Formula; Space group; System; experimental value; Functional; ΔHf [eV/atom]
rhombohedral CeB2C; R-3m, #166; no spin; -; DFT-r2SCAN; -0.60
Y2CTe; P63/mmc; -; -; DFT-r2SCAN; -1.09
hexagonal Nb2Mn3Ni; P63/mmc, #194; -; -; DFT-r2SCAN; -0.09
Ba3(BO3)P; P63/mmc; -; -; DFT-r2SCAN; -2.50
orthorhombic Ac3CoO6; Cmc21, #36; -; -; DFT-r2SCAN; -3.04
tetragonal YAsO; P4/nmm, #129; -; -; r²SCAN+rVV10; -2.39
orthorhombic SrGeSe2; Pmc21, #26; -; -; r²SCAN+rVV10; -1.29
rock-salt lanthanum antimonide; -; -; formation enthalpy -261.1 kJ/mol (300 K, direct-reaction isoperibol calorimetry); rev-vdW-DF2; -1.29
orthorhombic chromium(III) fluoride; Imma, #74; -; CrF3 (hexagonal, R-3c): formation enthalpy -1159 kJ/mol, or -3.0031 eV/atom (298 K); r²SCAN+U; -3.03
hexagonal diiron phosphide; -; -; formation enthalpy -38.3 kcal/mol, or -0.554 eV/atom (298 K); DFT-r2SCAN; -0.31
Cs2WBr6; I4/mmm; -; Cs2WBr6 (Fm-3m): formation enthalpy -1132 kJ/mol (single crystal, 298 K); DFT-r2SCAN; -1.32
rhombohedral Mg2SeS; R-3m, #166; -; -; DFT-r2SCAN; -1.56
pyrite-type MgSe2; -; -; -; r²SCAN+rVV10; -1.00
rhombohedral Mn2AlCr3Se8; R-3m, #166; -; -; r²SCAN+rVV10; -0.91
Sc2Al; P63/mmc; -; -; DFT-r2SCAN; -0.37
monoclinic Li5Fe7O12; C2, #5; -; -; r²SCAN+U; -1.84
rhombohedral Ba3Bi2O8; R-3m, #166; -; -; DFT-r2SCAN; -1.92
orthorhombic Sr2Ga2O5; Ima2, #46; -; -; DFT-r2SCAN; -2.57
rhombohedral Ca3MgTe4; R-3m, #166; -; -; DFT-r2SCAN; -1.68
tetragonal In2BiP; I-42d, #122; -; -; DFT-HSE06; -0.16
tetragonal KNi2S2; I4/mmm, #139; -; -; DFT-r2SCAN; -0.74
tetragonal Ba2Ca2P2O; I4/mmm, #139; -; -; r²SCAN+rVV10; -1.94
rhombohedral magnesium hexafluorogermanate; R-3, #148; -; -; DFT-r2SCAN; -3.14
layered antiperovskite Li7O2Br3; I4/mmm, #139; -; -; DFT-r2SCAN; -1.84